Simulation summary

DFT-PBEsol run on HfO2 [P4_2/nmc] (remark: doubtful) finished: total (electronic + ionic) dielectric constant = 61 [measured: HfO2 (phase not stated): static permittivity = 25 (bulk value)]
LAK run on Ga6AlSb7 [Imm2] finished: volume per atom = 31 Å³/atom
MACE-MPA-0+D3(BJ) (machine-learned potential) run on In2GaAlS6 [Cm] finished: G_Hill = 27.62 GPa, isotropic Young's modulus in the Voigt–Reuss–Hill (VRH) scheme = 72.65 GPa, Poisson's ratio (Voigt–Reuss–Hill average) = 0.315, isotropic aggregate V_P = 4.976 km s⁻¹, transverse acoustic velocity v_T in polycrystalline form = 2.584 km s⁻¹, Θ_D (elastic) = 313.0 K
PW91 run on GaVTe4 [P2/m], -1% uniaxial deformation along [001] finished: total magnetic moment per atom = 0.0 μB per atom
GW (G0W0 from PBE) run on NaLi3H4 [Pmmm], -0.75% biaxial strain in the (100) plane finished: calculated direct band gap = 5.513 eV
PBEsol+U run on HfWTi2O8 [Cmmm], -3% uniaxial deformation along [100] finished: total magnetic moment per atom = 0.2 μB per atom
PET-OMat-S (machine-learned potential) run on ordered ZnS0.75Se0.25 [Pm], +0.75% uniaxial deformation along [001] finished: strain-induced change in total energy = 0.287 meV/atom, uniaxial stress (tension positive) = 0.607 GPa
DFT-PBE run on HfZrSe2Te2, sheet, +3% biaxial strain in its plane finished: ionization potential = 5.1 eV
DFT-PBE run on B4PAs2Sb [Pmm2] (remark: doubtful) finished: total (electronic + ionic) dielectric constant = 11
DFT-PBE run on VZr3N4 [Cmmm], constrained to the HfZr3N4 lattice finished: total magnetic moment per atom = 0.2 μB per atom
DFT-PBE run on ordered In0.5Ga0.5P0.25Sb0.75 [R3m] finished: volume per atom = 31 Å³/atom
DFT-PBE run on ordered In0.5GaAl0.5O3 [R3] finished: volume per atom = 10 Å³/atom
DFT (LDA) run on TiGe [P6_3/mmc] finished: lowest zone-centre optic mode frequency (negative when imaginary) = 108.3 cm^-1
DFT-PBEsol run on wurtzite MgTe [P6_3mc], (0001) in-plane biaxial strain of -3% finished: strain-induced change in total energy = 11.54 meV/atom, mean biaxial stress (tension positive) = -1.875 GPa
revTPSS run on ordered Hf0.375Zr0.625N [P-6m2], 12% unlike-species pairs, P-6m2 ordering (remark: doubtful: it includes the strain energy of another functional's geometry) finished: total energy minus that of the P-6m2 configuration in which 38% of pairs are unlike = 1.158 meV/atom
SevenNet-0+D3(BJ) (machine-learned potential) run on ordered Sn0.5Si0.25Ge0.25O2 [Imm2] finished: volume per atom = 11 Å³/atom
WC run on ordered Hg0.25Mg0.75S0.75Se0.25 [P3m1] finished: enthalpy of formation = -1.1 eV/atom
DFT-PBE run on beta-HgS [F-43m] finished: B_0 = 51 GPa [measured: HgS (P3221): bulk modulus = 19.4 GPa (powder, high-pressure X-ray diffraction to 20 GPa)]
WC run on LiGaSTe [P3m1] finished: electronic density of states near the Fermi level (within about 0.2 eV) = 0.250 states/eV per atom, average Fermi velocity = 4.901 10⁵ m/s
DFT (r2SCAN) run on TiPtP2Cl2 [P2/m] finished: calculated E_gap = 0.0 eV
GLLB-SC run on ordered Mg0.5Cd0.5S0.5Se0.5 [R3m], uniaxial ε_[0001] = +2.4%, ε_⊥ = 0 finished: calculated E_gap = 3.1 eV
PET-OMat-S+D3(BJ) (machine-learned potential) run on LuVS4 [I4_1/amd], -3% uniaxial deformation along [110] finished: volume per atom = 22 Å³/atom
DFT-PBEsol run on AuCuSn8 [C222] finished: electronic density of states near the Fermi level (within about 0.2 eV) = 0.447 states/eV per atom
DFT (LDA) run on ordered Si0.5Ge0.25Sn0.25 [Cm], -0.5% uniaxial deformation along [100] finished: electronic density of states near the Fermi level (within about 0.4 eV) = 0.113 states/eV per atom
hybrid DFT (HSE06) run on Ba2YPaO6 [Fm-3m], external pressure of 2.5 GPa finished: calculated direct band gap = 5.590 eV
RPBE run on Mn2GaAl [Pmmm], spins alternating (010) planes finished: total magnetic moment per atom = 0.0 μB per atom
DFT-PBEsol run on LuGa2AlS6 [R3] finished: volume per atom = 19 Å³/atom
DFT (r2SCAN) run on LiTlGe [P6_3mc] finished: electronic density of states near the Fermi level (within about 0.2 eV) = 0.120 states/eV per atom
DFT-PBEsol run on D022 TaAl3 [I4/mmm], -2% uniaxial strain along [110] finished: electronic density of states near the Fermi level (within about 0.2 eV) = 0.153 states/eV per atom, average Fermi velocity = 3.566 10⁵ m/s, strain-induced change in total energy = 6.361 meV/atom, uniaxial stress (tension positive) = -6.744 GPa
DFT-PBEsol run on ordered In0.8Al0.2P0.4Sb0.6 [R3m] finished: volume per atom = 30 Å³/atom
PET-OMat-S (machine-learned potential) run on InGa2Sb3 [Imm2] (remark: without LO-TO splitting) finished: maximum zone-center phonon frequency (no LO-TO splitting) = 201 cm^-1
rev-vdW-DF2 run on SnAs2Se2Te2 [R3m] finished: volume per atom = 27 Å³/atom